Relaxed structures from a DFT study of interstitial Cl in ZrSiO4 (I41/amd)

They can include metastable forms and reference structures, such as a clean host or a free molecule. Learned potentials proposed many of the starting structures, and made any amorphous part.

A periodic cell (ClO64Si16Zr16, charge +5), relaxed in HSE06 with forces of up to 0.27 eV/Å left:
97
Lattice="6.6226 -6.6226 5.988 6.6226 6.6226 5.988 -6.6226 -6.6226 5.988" pbc="T T T"
O -1.218 -1.876 2.626
O 1.207 -1.76 2.595
Si 0.022 -1.747 3.692
Zr 3.379 1.557 3.852
O 3.277 -2.901 4.146
O 3.268 -0.479 4.161
O -0.084 -0.262 4.401
O 0.047 -2.811 4.886
Zr 0.021 -4.969 5.232
Si 3.256 -1.699 5.228
O -4.563 -5.15 5.628
O 2.132 -5.01 5.662
O -2.102 -4.909 5.69
O 4.612 -4.886 5.671
O 2.122 1.602 5.692
O 4.545 1.582 5.685
O 4.484 -1.716 6.288
O 2.053 -1.632 6.315
Zr 6.534 -1.603 6.574
Si -3.348 -5.069 6.682
Si 3.361 -4.889 6.687
Zr 6.634 4.743 6.706
Zr 0.025 -1.717 6.813
Si 3.334 1.59 6.766
O 6.871 -3.698 7.023
O -0.022 -6.183 7.105
O 6.609 2.758 7.12
O 0.003 -3.759 7.175
O 6.669 0.364 7.185
O 6.342 -6.24 7.484
O -3.707 -3.735 7.691
O 3.579 -6.178 7.762
O 3.22 -3.773 7.843
O 3.35 0.397 7.837
O 3.323 2.808 7.83
O -3.306 -6.155 7.859
Zr 3.253 -8.432 8.2
Zr -3.31 -8.298 8.205
Si -0.053 -4.998 8.205
Si 7.939 -3.656 8.198
Zr 3.303 -1.651 8.24
Si 6.64 1.586 8.253
O -1.225 -8.265 8.595
O 1.212 -8.223 8.6
Cl 5.413 -6.151 8.58
O 5.428 -1.676 8.583
O 7.848 -2.057 8.713
O -1.175 -1.634 8.675
O 1.224 -1.628 8.691
O 5.326 -4.779 9.046
O 1.153 -5.055 9.301
O -1.258 -4.943 9.281
O 5.434 1.642 9.337
O 7.862 1.654 9.311
O 7.898 -4.727 9.37
Si -0.016 -8.255 9.652
Si 6.53 -1.693 9.744
Zr 3.336 1.626 9.734
Zr 9.948 1.673 9.707
Zr 3.087 -4.885 9.809
Si 0.028 -1.626 9.787
O 3.364 -7.041 10.089
O 10.007 -2.901 10.087
O 9.939 -0.456 10.12
O 3.359 -0.447 10.134
O 3.242 -9.496 10.165
O 3.301 -2.864 10.158
O -0.004 -9.474 10.713
O 6.684 -0.453 10.743
O -0.06 -7.054 10.754
O 0.027 -2.911 10.79
O 6.477 -2.899 10.814
O -0.015 -0.448 10.912
Zr 0.029 -11.529 11.088
Si 3.306 -8.243 11.213
Zr -0.022 -5 11.227
Si 9.956 -1.699 11.191
Si 3.31 -1.636 11.228
Zr 6.696 -4.916 11.292
O 4.532 -4.961 11.561
O 2.081 -4.951 11.664
O 4.546 -8.268 12.299
O 2.099 -8.169 12.312
O 8.728 -1.712 12.269
O 11.157 -1.712 12.294
O 2.087 -1.643 12.293
O 4.523 -1.62 12.296
Si 3.359 -4.936 12.69
Zr 6.606 -1.646 12.699
O 6.624 -6.206 13.065
O 6.658 -3.769 13.127
O 3.347 -6.147 13.783
O 3.358 -3.742 13.774
Zr 3.455 -8.131 14.201
Si 6.638 -5.007 14.177
O 5.427 -5.009 15.258
O 7.849 -5.003 15.258

A periodic cell (ClO64Si16Zr16, charge +4, net moment 1 μB), relaxed in HSE06 with forces of up to 0.18 eV/Å left:
97
Lattice="6.6226 -6.6226 5.988 6.6226 6.6226 5.988 -6.6226 -6.6226 5.988" pbc="T T T"
O -1.199 -1.82 2.644
O 1.205 -1.682 2.619
Si 0.027 -1.725 3.736
Zr 3.387 1.554 3.863
O 3.289 -2.898 4.131
O 3.288 -0.478 4.168
O -0.012 -0.42 4.734
O 0.043 -2.89 4.841
Zr 0.009 -4.976 5.224
Si 3.274 -1.706 5.225
O -4.576 -5.145 5.634
O 2.099 -4.974 5.618
O -2.116 -4.916 5.685
O 4.565 -4.946 5.707
O 2.125 1.613 5.703
O 4.55 1.592 5.692
O 2.078 -1.665 6.314
O 4.5 -1.71 6.284
Zr 6.539 -1.593 6.578
Si -3.357 -5.079 6.68
Si 3.284 -4.951 6.709
Zr 0.029 -1.678 6.731
Zr 6.637 4.768 6.7
Si 3.336 1.612 6.779
O 6.883 -3.668 7.037
O -0.025 -6.181 7.114
O 6.616 2.781 7.12
O -0.005 -3.746 7.155
O 6.664 0.378 7.165
O 6.51 -6.166 7.266
O -3.706 -3.741 7.696
O 3.277 -6.192 7.787
O 3.228 -3.771 7.823
O 3.334 0.404 7.838
O 3.328 2.834 7.834
O -3.298 -6.162 7.859
Zr 3.264 -8.359 8.211
Zr -3.312 -8.302 8.199
Si -0.054 -4.974 8.196
Si 7.945 -3.658 8.217
Zr 3.299 -1.667 8.235
Si 6.627 1.594 8.241
Cl 5.63 -6.083 8.47
O -1.232 -8.27 8.596
O 1.205 -8.248 8.605
O 5.436 -1.665 8.585
O 7.86 -2.065 8.743
O -1.175 -1.634 8.651
O 1.23 -1.631 8.666
O 5.394 -4.724 9.036
O 1.14 -5.012 9.308
O -1.264 -4.932 9.276
O 5.419 1.628 9.321
O 7.856 1.637 9.285
O 7.911 -4.757 9.371
Si -0.022 -8.263 9.656
Zr 3.113 -4.937 9.735
Zr 3.32 1.632 9.73
Zr 9.925 1.671 9.714
Si 6.524 -1.712 9.759
Si 0.033 -1.63 9.754
O 3.379 -7.054 10.107
O 3.308 -2.886 10.143
O 10.026 -2.9 10.094
O 3.349 -0.456 10.134
O 9.93 -0.458 10.118
O 3.237 -9.498 10.166
O -0.023 -9.474 10.727
O -0.057 -7.05 10.746
O 6.681 -0.468 10.749
O 0.017 -2.9 10.783
O 6.482 -2.921 10.824
O -0.009 -0.448 10.872
Zr -0.006 -11.541 11.134
Si 3.299 -8.258 11.22
Zr -0.009 -4.987 11.216
Si 3.311 -1.66 11.216
Si 9.954 -1.696 11.197
Zr 6.684 -4.959 11.325
O 2.087 -4.97 11.636
O 4.539 -4.98 11.551
O 4.531 -8.302 12.306
O 2.092 -8.169 12.319
O 2.086 -1.659 12.287
O 8.719 -1.737 12.258
O 11.157 -1.668 12.302
O 4.521 -1.631 12.29
Si 3.353 -4.945 12.671
Zr 6.613 -1.65 12.702
O 6.617 -6.189 13.126
O 6.638 -3.766 13.142
O 3.354 -6.151 13.775
O 3.343 -3.746 13.756
Zr 3.469 -8.133 14.203
Si 6.623 -4.982 14.216
O 5.407 -4.982 15.293
O 7.836 -4.976 15.288

A periodic cell (ClO64Si16Zr16, charge +3), relaxed in HSE06 with forces of up to 0.20 eV/Å left:
97
Lattice="6.6226 -6.6226 5.988 6.6226 6.6226 5.988 -6.6226 -6.6226 5.988" pbc="T T T"
O -1.219 -1.868 2.643
O 1.198 -1.677 2.626
Si 0.002 -1.711 3.728
Zr 3.391 1.558 3.873
O 3.299 -2.895 4.134
O 3.284 -0.477 4.166
O 0.035 -2.894 4.828
O -0.012 -0.455 4.787
Zr 0.006 -4.969 5.22
Si 3.276 -1.703 5.225
O -4.56 -5.12 5.613
O 2.094 -4.953 5.611
O 4.544 -4.994 5.716
O -2.111 -4.92 5.685
O 2.115 1.61 5.697
O 4.548 1.595 5.696
O 2.084 -1.679 6.315
O 4.503 -1.692 6.282
Zr 6.539 -1.584 6.576
Si -3.357 -5.075 6.675
Si 3.265 -4.984 6.731
Zr 0.028 -1.669 6.709
Zr 6.64 4.811 6.695
Si 3.321 1.618 6.775
O -0.016 -6.184 7.121
O -0.005 -3.749 7.147
O 6.869 -3.64 7.054
O 6.626 2.799 7.115
O 6.715 -6.127 7.171
O 6.665 0.392 7.162
O -3.711 -3.735 7.686
O 3.118 -6.196 7.806
O 3.27 -3.773 7.816
O 3.324 0.405 7.833
O 3.314 2.842 7.827
O -3.293 -6.16 7.853
Zr -3.322 -8.299 8.197
Zr 3.268 -8.327 8.215
Si -0.037 -4.972 8.198
Si 7.943 -3.656 8.22
Zr 3.303 -1.675 8.234
Si 6.624 1.613 8.236
Cl 5.723 -6.09 8.385
O -1.242 -8.272 8.603
O 1.195 -8.281 8.609
O -1.177 -1.642 8.641
O 5.442 -1.648 8.586
O 1.234 -1.651 8.655
O 7.867 -2.063 8.754
O 5.453 -4.793 9.214
O 1.149 -4.975 9.318
O -1.257 -4.933 9.273
O 5.412 1.632 9.312
O 7.853 1.642 9.282
O 7.949 -4.737 9.383
Si -0.03 -8.279 9.663
Zr 3.165 -4.958 9.717
Si 0.034 -1.643 9.737
Zr 3.307 1.64 9.718
Zr 9.923 1.673 9.722
Si 6.527 -1.705 9.762
O 3.37 -7.065 10.116
O 3.315 -2.887 10.136
O 10.045 -2.895 10.097
O 3.345 -0.457 10.133
O 9.918 -0.458 10.116
O 3.229 -9.503 10.171
O -0.042 -9.482 10.743
O -0.051 -7.05 10.738
O 0.006 -2.894 10.786
O 6.487 -2.904 10.834
O -0.001 -0.454 10.839
O 6.681 -0.459 10.751
Zr -0.019 -11.573 11.167
Si 3.29 -8.266 11.222
Zr 0.005 -4.977 11.214
Si 3.314 -1.664 11.21
Si 9.953 -1.692 11.198
Zr 6.649 -4.97 11.285
O 2.086 -4.974 11.629
O 4.53 -4.979 11.579
O 4.52 -8.313 12.309
O 2.085 -8.169 12.321
O 2.09 -1.667 12.282
O 8.716 -1.743 12.251
O 4.521 -1.63 12.29
O 11.154 -1.633 12.302
Si 3.335 -4.944 12.678
Zr 6.614 -1.662 12.708
O 6.607 -6.193 13.129
O 6.615 -3.77 13.136
O 3.338 -6.153 13.78
O 3.325 -3.743 13.762
Zr 3.465 -8.133 14.202
Si 6.611 -4.982 14.215
O 5.396 -4.986 15.298
O 7.825 -4.978 15.286

A periodic cell (ClO64Si16Zr16, charge +2, net moment 1 μB), relaxed in HSE06 with forces of up to 0.15 eV/Å left:
97
Lattice="6.6226 -6.6226 5.988 6.6226 6.6226 5.988 -6.6226 -6.6226 5.988" pbc="T T T"
O -1.238 -1.819 2.639
O 1.196 -1.662 2.628
Si -0.018 -1.671 3.706
Zr 3.385 1.56 3.874
O 3.299 -2.89 4.143
O 3.289 -0.474 4.165
O 0.018 -2.87 4.809
O -0.015 -0.438 4.778
Zr 0.02 -4.956 5.225
Si 3.28 -1.698 5.226
O -4.516 -5.081 5.573
O 2.108 -4.958 5.642
O 4.539 -4.993 5.672
O -2.084 -4.921 5.695
O 2.112 1.603 5.688
O 4.545 1.592 5.694
O 2.087 -1.68 6.308
O 4.504 -1.687 6.287
Zr 6.539 -1.592 6.577
Si -3.342 -5.069 6.667
Si 3.306 -4.995 6.745
Zr 0.026 -1.673 6.684
Zr 6.628 4.861 6.678
Si 3.312 1.615 6.77
O 6.797 -6.271 6.911
O 6.887 -3.652 7.043
O -0.006 -6.188 7.126
O 0.008 -3.755 7.136
O 6.625 2.804 7.121
O 6.668 0.386 7.18
O -3.703 -3.736 7.688
O -3.308 -6.156 7.844
O 3.159 -6.216 7.81
O 3.316 -3.781 7.824
O 3.327 0.399 7.827
O 3.313 2.842 7.821
Zr -3.337 -8.296 8.201
Zr 3.291 -8.309 8.221
Cl 5.805 -5.795 8.215
Si -0.021 -4.974 8.201
Si 7.947 -3.654 8.219
Zr 3.304 -1.693 8.238
Si 6.626 1.624 8.238
O -1.247 -8.272 8.611
O 1.197 -8.288 8.618
O -1.185 -1.701 8.607
O 1.235 -1.699 8.619
O 5.443 -1.665 8.596
O 7.864 -2.058 8.749
O 1.16 -4.975 9.317
O -1.257 -4.933 9.262
O 5.411 1.638 9.312
O 7.844 1.655 9.304
O 7.948 -4.714 9.393
O 5.328 -4.793 9.533
Si -0.03 -8.288 9.668
Si 0.032 -1.695 9.692
Zr 3.315 1.643 9.707
Zr 3.22 -4.973 9.763
Si 6.532 -1.697 9.771
Zr 9.927 1.672 9.753
O 3.328 -7.071 10.14
O 3.291 -2.882 10.147
O 10.034 -2.898 10.096
O 3.347 -0.457 10.132
O 9.917 -0.468 10.121
O 3.244 -9.508 10.17
O -0.044 -9.488 10.749
O -0.052 -7.055 10.745
O -0.008 -0.473 10.726
O 6.679 -0.437 10.743
O 0.002 -2.909 10.775
O 6.524 -2.869 10.868
Zr 0.006 -11.625 11.149
Si 3.279 -8.277 11.227
Zr 0.006 -4.973 11.213
Si 3.313 -1.663 11.214
Si 9.946 -1.699 11.201
Zr 6.596 -4.971 11.275
O 2.068 -4.976 11.652
O 4.504 -4.99 11.704
O 4.509 -8.305 12.307
O 2.079 -8.188 12.33
O 2.095 -1.682 12.282
O 8.716 -1.733 12.259
O 11.152 -1.651 12.287
O 4.521 -1.631 12.295
Si 3.282 -4.946 12.736
Zr 6.62 -1.663 12.721
O 6.605 -6.214 13.137
O 6.611 -3.771 13.144
O 3.273 -6.163 13.823
O 3.278 -3.741 13.807
Zr 3.458 -8.141 14.207
Si 6.607 -4.993 14.207
O 5.386 -4.996 15.278
O 7.829 -4.987 15.271

A periodic cell (ClO64Si16Zr16, charge +1), relaxed in HSE06 with forces of up to 0.21 eV/Å left:
97
Lattice="6.6226 -6.6226 5.988 6.6226 6.6226 5.988 -6.6226 -6.6226 5.988" pbc="T T T"
Cl 1.441 0.321 1.391
O 1.216 -1.934 2.693
O -1.202 -1.733 2.653
Si 0.002 -1.723 3.749
Zr 3.29 1.682 3.801
O 3.252 -0.452 4.081
O 3.354 -2.892 4.169
O 0.008 -0.445 4.756
O -0.024 -2.89 4.87
Zr 0.035 -4.975 5.234
Si 3.302 -1.641 5.213
O -4.436 -4.72 5.53
O 4.538 -4.969 5.644
O -2.02 -4.891 5.616
O 4.507 1.622 5.647
O 2.113 -4.987 5.652
O 2.09 1.633 5.667
O 2.089 -1.649 6.296
O 4.523 -1.617 6.287
Si -3.243 -4.834 6.633
Si 3.324 -4.97 6.733
Zr -0.001 -1.669 6.74
Zr 6.62 -1.649 6.72
Si 3.302 1.634 6.744
Zr 6.602 4.797 6.741
O -0.011 -6.187 7.146
O 6.608 -3.741 7.123
O 6.637 0.4 7.149
O 6.579 2.791 7.118
O -0.004 -3.749 7.184
O 6.258 -6.152 7.323
O -3.282 -6.233 7.571
O 3.328 -6.178 7.818
O -3.299 -3.779 7.846
O 3.297 -3.745 7.786
O 3.312 0.426 7.823
O 3.311 2.86 7.802
Zr -3.281 -8.443 8.216
Zr 3.318 -8.277 8.239
Si -0.034 -4.98 8.23
Zr 3.304 -1.664 8.229
Si 6.632 1.603 8.232
Si 6.506 -4.791 8.333
O -1.221 -8.285 8.641
O 1.218 -8.281 8.645
O 5.409 -1.669 8.646
O 7.84 -1.681 8.656
O -1.219 -1.628 8.681
O 1.214 -1.649 8.666
O -1.268 -5.019 9.292
O 1.172 -4.983 9.317
O 5.421 1.627 9.294
O 7.854 1.644 9.295
O 5.318 -4.818 9.389
O 7.738 -4.781 9.41
Si 0 -8.283 9.708
Zr 3.255 -4.968 9.74
Si 6.622 -1.657 9.733
Zr 9.934 1.616 9.745
Zr 3.335 1.67 9.697
Si 0.004 -1.643 9.752
O 3.358 -9.462 10.1
O 3.326 -2.883 10.1
O 3.311 -7.05 10.155
O 9.937 -2.888 10.171
O 9.941 -0.458 10.161
O 3.288 -0.44 10.212
O -0.021 -9.506 10.773
O -0.002 -7.078 10.793
O -0.04 -2.898 10.795
O 6.609 -2.845 10.844
O 6.63 -0.431 10.795
O 0.047 -0.455 10.882
Zr -0.011 -11.551 11.153
Si 3.316 -8.28 11.217
Zr -0.016 -5.011 11.205
Si 3.323 -1.715 11.222
Si 9.937 -1.667 11.241
Zr 6.584 -4.956 11.261
O 2.067 -4.981 11.661
O 4.499 -5.003 11.666
O 2.091 -8.308 12.286
O 4.52 -8.297 12.313
O 2.13 -1.94 12.298
O 4.542 -1.724 12.3
O 8.725 -1.654 12.312
O 11.158 -1.689 12.308
Si 3.29 -5.026 12.727
Zr 6.628 -1.656 12.712
O 6.61 -6.2 13.127
O 6.613 -3.763 13.151
O 3.279 -6.233 13.805
O 3.356 -3.837 13.838
Zr 3.312 -8.284 14.227
Si 6.622 -4.992 14.206
O 5.418 -5.005 15.304
O 7.831 -4.993 15.283

A periodic cell (ClO64Si16Zr16, net moment 1 μB), relaxed in HSE06 with forces of up to 0.11 eV/Å left:
97
Lattice="6.6226 -6.6226 5.988 6.6226 6.6226 5.988 -6.6226 -6.6226 5.988" pbc="T T T"
O 1.223 -1.657 2.648
O -1.206 -1.644 2.652
Si 0.013 -1.645 3.728
Zr 3.311 1.692 3.728
O 3.316 -2.854 4.146
O 3.291 -0.413 4.156
O -0.002 -2.853 4.816
O 0.031 -0.424 4.799
Zr 0.021 -4.934 5.236
Si 3.304 -1.637 5.213
O -4.509 -4.967 5.641
O 4.55 -4.957 5.636
O 4.531 1.67 5.644
O -2.082 -4.939 5.659
O 2.119 -4.924 5.67
O 2.096 1.692 5.654
O 2.103 -1.643 6.31
O 4.522 -1.622 6.287
Si -3.303 -4.94 6.732
Si 3.353 -4.937 6.732
Zr -0.044 -1.59 6.714
Zr 6.618 -1.634 6.733
Si 3.317 1.696 6.714
Zr 6.626 4.993 6.719
O -0.002 -6.143 7.105
O 6.622 0.473 7.149
O 6.649 2.898 7.115
O 6.658 -6.169 7.153
O 0.05 -3.704 7.215
O 6.625 -3.736 7.153
O 3.353 -6.165 7.803
O -3.337 -6.128 7.837
O -3.319 -3.712 7.792
O 3.429 -3.725 7.804
O 3.321 0.478 7.788
O 3.326 2.898 7.798
Zr 3.31 -1.571 8.135
Zr 3.321 -8.27 8.216
Zr -3.293 -8.235 8.241
Si 0.002 -4.977 8.227
Si 6.65 -4.955 8.224
Si 6.637 1.697 8.217
O 1.034 -1.31 8.534
O -1.324 -1.576 8.622
O 5.403 -1.599 8.601
O 7.814 -1.637 8.641
O -1.203 -8.251 8.688
O 1.228 -8.249 8.659
O 1.185 -5.199 9.307
O -1.229 -4.959 9.29
O 5.442 -5.004 9.308
O 7.853 -4.92 9.307
O 5.414 1.7 9.289
O 7.85 1.708 9.299
Si 0.016 -8.258 9.741
Zr 3.39 -5.059 9.737
Si 6.597 -1.621 9.716
Si -0.12 -1.546 9.693
Zr 3.326 1.67 9.724
Zr 9.948 1.675 9.719
Cl 2.111 -2.929 9.911
O 3.306 -9.506 10.141
O 3.309 -7.095 10.118
O 3.37 -0.456 10.117
O 9.916 -2.843 10.15
O 9.916 -0.407 10.162
O 4.096 -2.93 10.56
O 0.022 -9.482 10.806
O -0.025 -7.063 10.841
O -0.228 -2.801 10.761
O 6.639 -2.828 10.806
O -0.02 -0.394 10.827
O 6.624 -0.395 10.774
Zr 0.014 -11.557 11.22
Si 3.298 -8.294 11.215
Zr -0.013 -4.98 11.208
Zr 6.626 -4.938 11.219
Si 9.936 -1.627 11.225
Si 3.454 -1.574 11.298
O 4.547 -5.162 11.659
O 2.107 -5.011 11.65
O 2.079 -8.262 12.284
O 4.509 -8.265 12.28
O 2.175 -1.613 12.324
O 8.727 -1.626 12.309
O 11.143 -1.616 12.315
O 4.59 -1.381 12.428
Si 3.329 -4.985 12.719
Zr 6.65 -1.611 12.74
O 6.605 -6.103 13.079
O 6.606 -3.697 13.14
O 3.272 -6.165 13.83
O 3.382 -3.73 13.753
Zr 3.261 -8.254 14.21
Si 6.631 -4.928 14.201
O 5.423 -4.962 15.286
O 7.855 -4.936 15.272

A periodic cell (ClO64Si16Zr16, charge -1), relaxed in HSE06:
97
Lattice="6.6226 -6.6226 5.988 6.6226 6.6226 5.988 -6.6226 -6.6226 5.988" pbc="T T T"
O 1.222 -1.656 2.661
O -1.208 -1.617 2.656
Si 0.001 -1.637 3.73
Zr 3.313 1.646 3.729
O 3.406 -2.829 4.099
O 3.315 -0.429 4.15
O -0.05 -2.839 4.817
O 0.031 -0.423 4.807
Zr 0.025 -4.935 5.24
Si 3.338 -1.651 5.222
O 4.507 -4.965 5.647
O -2.09 -4.941 5.647
O 4.533 1.658 5.649
O -4.524 -4.967 5.65
O 2.099 1.635 5.681
O 2.096 -4.312 5.776
O 2.129 -1.607 6.305
O 4.559 -1.649 6.285
Si -3.303 -4.963 6.721
Si 3.287 -4.839 6.733
Zr 0.038 -1.676 6.709
Zr 6.652 -1.64 6.744
Si 3.329 1.654 6.741
Zr 6.634 4.983 6.719
O 0.028 -6.194 7.149
O 6.627 -6.173 7.136
O -0.067 -3.769 7.139
O 6.644 -3.75 7.147
O 6.595 2.899 7.116
O 6.634 0.471 7.165
O -3.299 -6.185 7.79
O 3.222 -6.125 7.752
O -3.305 -3.756 7.8
O 3.348 0.432 7.811
O 3.457 -3.717 7.895
O 3.391 2.831 7.859
Zr -3.299 -8.279 8.225
Zr 3.314 -8.294 8.201
Si -0.002 -4.972 8.221
Si 6.632 -4.965 8.224
Zr 3.336 -1.64 8.233
Si 6.63 1.711 8.221
O -1.099 -1.785 8.53
O -1.188 -8.261 8.639
O 1.225 -8.269 8.645
O 5.415 -1.724 8.588
O 1.275 -1.669 8.655
O 7.833 -1.595 8.687
O -1.211 -4.994 9.304
O 5.426 -4.99 9.311
O 7.85 -4.978 9.297
O 1.216 -4.92 9.295
O 5.427 1.688 9.308
O 7.846 1.843 9.272
Si 0.018 -8.268 9.727
Zr 3.322 -4.959 9.718
Si 0.027 -1.66 9.697
Si 6.568 -1.656 9.726
Zr 3.345 1.66 9.732
Zr 9.975 1.687 9.73
O 10.568 -0.657 9.992
O 3.315 -9.48 10.146
O 3.304 -7.044 10.127
O 9.899 -2.929 10.133
O 3.337 -2.874 10.18
O 3.328 -0.439 10.158
O 0.02 -9.486 10.8
O 0.02 -7.049 10.802
O -0.01 -2.861 10.79
O 6.653 -2.884 10.796
O 6.188 -0.497 10.792
O 0.045 -0.432 10.765
Cl 8.577 0.046 11.01
Zr 0.008 -11.586 11.214
Si 3.313 -8.256 11.213
Zr 0.003 -4.954 11.217
Zr 6.635 -4.973 11.227
Si 3.328 -1.653 11.237
Si 10.004 -1.697 11.199
O 2.096 -4.958 11.645
O 4.532 -4.995 11.651
O 2.101 -8.263 12.293
O 4.535 -8.236 12.282
O 11.179 -1.652 12.333
O 2.095 -1.641 12.294
O 8.817 -2.001 12.385
O 4.508 -1.714 12.354
Si 3.311 -4.974 12.724
Zr 6.618 -1.683 12.719
O 6.608 -3.76 13.136
O 6.631 -6.193 13.153
O 3.283 -6.174 13.822
O 3.333 -3.751 13.788
Zr 3.4 -8.291 14.221
Si 6.642 -4.97 14.216
O 7.864 -4.957 15.281
O 5.435 -4.933 15.298

A periodic cell (ClO64Si16Zr16, charge -2, net moment 1 μB), relaxed in HSE06:
97
Lattice="6.6226 -6.6226 5.988 6.6226 6.6226 5.988 -6.6226 -6.6226 5.988" pbc="T T T"
O -1.222 -1.711 2.673
O 1.202 -1.693 2.684
Si -0.009 -1.675 3.745
Zr 3.368 1.667 3.73
O 3.28 -2.851 4.179
O 3.279 -0.418 4.181
O -0.003 -2.876 4.841
O -0.038 -0.45 4.818
Zr 0.004 -4.97 5.246
Si 3.293 -1.639 5.244
O -4.37 -4.42 5.516
O -2.058 -4.979 5.646
O 4.493 -4.885 5.611
O 2.078 -4.966 5.675
O 4.521 1.649 5.676
O 2.081 1.659 5.669
O 2.079 -1.64 6.329
O 4.516 -1.631 6.318
Cl -4.818 -6.459 6.742
Si -3.279 -4.922 6.743
Si 3.319 -4.947 6.724
Zr -0.014 -1.656 6.743
Zr 6.62 -1.658 6.726
Si 3.298 1.655 6.743
Zr 6.608 4.964 6.743
O 0.028 -6.176 7.195
O 6.649 -3.758 7.184
O -0.014 -3.747 7.169
O 6.631 0.419 7.171
O 6.589 2.839 7.161
O 6.062 -6.167 7.251
O 3.29 -6.156 7.813
O -3.336 -3.701 7.841
O 3.319 -3.728 7.791
O 3.304 0.438 7.817
O 3.291 2.877 7.81
O -2.779 -6.014 7.97
Zr 3.33 -8.25 8.221
Zr -3.309 -8.217 8.196
Si 6.532 -4.992 8.249
Zr 3.301 -1.637 8.246
Si 6.622 1.639 8.243
Si 0.011 -4.948 8.26
O -1.189 -8.289 8.647
O -1.233 -1.649 8.645
O 1.235 -8.272 8.677
O 1.192 -1.68 8.668
O 5.407 -1.635 8.654
O 7.83 -1.648 8.659
O 7.803 -5.046 9.286
O 1.251 -4.937 9.31
O 5.41 1.64 9.316
O 7.839 1.653 9.314
O 5.391 -4.854 9.396
O -1.131 -4.846 9.409
Si 0.005 -8.261 9.737
Zr 3.314 -4.952 9.739
Si -0.032 -1.653 9.741
Si 6.616 -1.65 9.737
Zr 9.959 1.692 9.736
Zr 3.31 1.726 9.756
O 3.42 -9.397 10.065
O 3.411 -2.875 10.078
O 3.33 -7.014 10.165
O 9.904 -2.856 10.158
O 3.22 -0.462 10.188
O 9.92 -0.427 10.161
O -0.023 -9.455 10.827
O -0.007 -7.031 10.797
O -0.067 -2.865 10.813
O 6.632 -2.859 10.82
O -0.053 -0.441 10.803
O 6.618 -0.436 10.815
Si 3.317 -8.254 11.214
Zr 6.628 -4.964 11.23
Si 3.275 -1.734 11.225
Si 9.905 -1.644 11.232
Zr 0.049 -11.575 11.277
Zr 0.016 -4.936 11.255
O 2.11 -4.977 11.662
O 4.538 -4.946 11.684
O 2.099 -2.204 12.224
O 4.519 -8.281 12.305
O 2.089 -8.238 12.279
O 11.105 -1.678 12.314
O 4.509 -1.617 12.289
O 8.685 -1.633 12.305
Zr 6.607 -1.646 12.747
Si 3.319 -4.947 12.751
O 6.624 -6.187 13.146
O 6.637 -3.75 13.157
O 3.301 -6.188 13.799
O 3.381 -3.772 13.863
Zr 3.295 -8.261 14.226
Si 6.627 -4.973 14.231
O 5.415 -4.985 15.296
O 7.849 -4.989 15.293

A periodic cell (ClO64Si16Zr16, charge +4, net moment 1 μB), relaxed in DD-RSH-CAM with forces of up to 0.16 eV/Å left:
97
Lattice="6.6226 -6.6226 5.988 6.6226 6.6226 5.988 -6.6226 -6.6226 5.988" pbc="T T T"
O -1.187 -1.823 2.643
O 1.2 -1.685 2.62
Si 0.029 -1.732 3.736
Zr 3.39 1.552 3.87
O 3.291 -2.888 4.133
O 3.29 -0.482 4.168
O -0.006 -0.434 4.734
O 0.041 -2.888 4.843
Zr 0.008 -4.98 5.225
Si 3.276 -1.702 5.224
O -4.572 -5.136 5.63
O 2.105 -4.975 5.619
O -2.13 -4.925 5.683
O 4.555 -4.94 5.707
O 2.133 1.611 5.706
O 4.544 1.595 5.695
O 2.086 -1.665 6.311
O 4.495 -1.702 6.282
Zr 6.535 -1.591 6.571
Si -3.365 -5.072 6.68
Si 3.283 -4.951 6.713
Zr 0.033 -1.683 6.73
Zr 6.637 4.755 6.698
Si 3.337 1.613 6.781
O 6.901 -3.66 7.034
O -0.025 -6.173 7.114
O 6.619 2.769 7.122
O -0.015 -3.754 7.154
O 6.66 0.384 7.165
O 6.488 -6.157 7.277
O -3.712 -3.745 7.695
O 3.279 -6.179 7.79
O 3.224 -3.774 7.82
O 3.336 0.413 7.84
O 3.328 2.828 7.835
O -3.31 -6.153 7.853
Zr 3.264 -8.356 8.212
Zr -3.312 -8.302 8.196
Si -0.056 -4.974 8.195
Si 7.953 -3.649 8.216
Zr 3.298 -1.666 8.237
Si 6.629 1.589 8.241
Cl 5.649 -6.076 8.477
O -1.225 -8.266 8.593
O 1.195 -8.255 8.603
O 5.445 -1.673 8.59
O 7.855 -2.073 8.746
O -1.166 -1.631 8.651
O 1.222 -1.638 8.665
O 5.397 -4.74 9.02
O 1.131 -5.006 9.306
O -1.257 -4.941 9.275
O 5.429 1.624 9.322
O 7.849 1.628 9.286
O 7.918 -4.735 9.373
Si -0.024 -8.263 9.653
Zr 3.103 -4.935 9.733
Zr 3.322 1.631 9.73
Zr 9.923 1.676 9.716
Si 6.529 -1.721 9.759
Si 0.034 -1.632 9.754
O 3.365 -7.06 10.108
O 3.302 -2.879 10.142
O 10.027 -2.893 10.098
O 3.341 -0.465 10.135
O 9.939 -0.464 10.119
O 3.245 -9.488 10.167
O -0.03 -9.467 10.724
O -0.051 -7.057 10.741
O 0.013 -2.894 10.784
O 6.486 -2.918 10.827
O 6.674 -0.483 10.752
O -0.005 -0.456 10.869
Zr -0.006 -11.538 11.123
Si 3.298 -8.255 11.22
Zr -0.008 -4.989 11.215
Si 3.307 -1.662 11.215
Si 9.958 -1.696 11.198
Zr 6.688 -4.959 11.338
O 2.094 -4.97 11.635
O 4.532 -4.976 11.555
O 4.524 -8.292 12.304
O 2.099 -8.171 12.317
O 2.092 -1.666 12.287
O 8.729 -1.728 12.258
O 11.151 -1.674 12.303
O 4.511 -1.635 12.288
Si 3.352 -4.943 12.671
Zr 6.611 -1.649 12.701
O 6.622 -6.182 13.129
O 6.638 -3.776 13.141
O 3.357 -6.142 13.774
O 3.339 -3.753 13.757
Zr 3.477 -8.124 14.203
Si 6.624 -4.982 14.216
O 5.415 -4.981 15.29
O 7.825 -4.973 15.289
